DFT results

1. CuGaCr4S8 (space group No. 216): r²SCAN cell volume per atom 18 A^3/atom
2. MgGaAlS4 (space group No. 82): r²SCAN cell volume per atom 22 A^3/atom
3. Ag2MgO4 (space group No. 88): r²SCAN cell volume per atom 11 A^3/atom
4. InSiTe3 (space group C2/m): r2SCAN+rVV10 cell volume per atom 32 A^3/atom
5. CdZn4Te4S (space group No. 44): r2SCAN+rVV10 cell volume per atom 27 A^3/atom
6. MgB2C2 (space group No. 58): r²SCAN cell volume per atom 9 A^3/atom
7. ordered Mg0.5Zn0.5S (space group No. 26): r²SCAN cell volume per atom 21 A^3/atom
8. orthorhombic dysprosium manganite: r2SCAN+U cell volume per atom 11 A^3/atom [expt.: volume 11.38 Å³/atom (diffraction)]
9. diindium tritelluride (In2Te3) (space group No. 44): r2SCAN+rVV10 cell volume per atom 36 A^3/atom [expt.: In2Te3 (F-43m): volume 35.18 Å³/atom (diffraction)]
10. Ag3AuS2 (space group I4132): r²SCAN cell volume per atom 19 A^3/atom [expt.: Ag3AuS2 (P4132): volume 19.13 Å³/atom (diffraction)]
11. Cs5NaBi2 (space group P63/mmc): r2SCAN+rVV10 cell volume per atom 55 A^3/atom
12. Zn2ScSbO6 (space group No. 146): r²SCAN cell volume per atom 11 A^3/atom
13. iron disilicide (FeSi2) (space group No. 123): r²SCAN cell volume per atom 12 A^3/atom [expt.: volume 12.88 Å³/atom (diffraction)]
14. theta-CuAl2 (space group I4/mcm): r²SCAN cell volume per atom 14 A^3/atom [expt.: volume 14.96 Å³/atom (diffraction)]
15. langasite Ba3Fe3NbSi2O14: r2SCAN+U cell volume per atom 15 A^3/atom
16. BiAlBr6 (space group No. 2): r2SCAN+rVV10 cell volume per atom 33 A^3/atom [expt.: volume 33.22 Å³/atom (diffraction)]
17. Ni(SCN)2 (space group C2/m): r2SCAN+rVV10 cell volume per atom 16 A^3/atom [expt.: volume 15.96 Å³/atom (2 K, diffraction)]
18. Ag2CdSiS4 (space group I-42m): r²SCAN cell volume per atom 22 A^3/atom
19. NiRuF6 (space group R-3): r2SCAN+U cell volume per atom 12 A^3/atom
20. CaB4O6F2 (space group No. 2): r²SCAN cell volume per atom 12 A^3/atom
21. dorallcharite (TlFe3(SO4)2(OH)6): r2SCAN+U cell volume per atom 11 A^3/atom [expt.: TlFe3(SO4)2(OH)6 (R32): volume 10.48 Å³/atom (183 K, diffraction)]
22. BaMoO3 (space group No. 20): r2SCAN+U cell volume per atom 14 A^3/atom
23. AgInCr4S8 thiospinel: r²SCAN cell volume per atom 19 A^3/atom
24. PbHfS3 (space group Pnma): r²SCAN cell volume per atom 24 A^3/atom [expt.: volume 23.40 Å³/atom (diffraction)]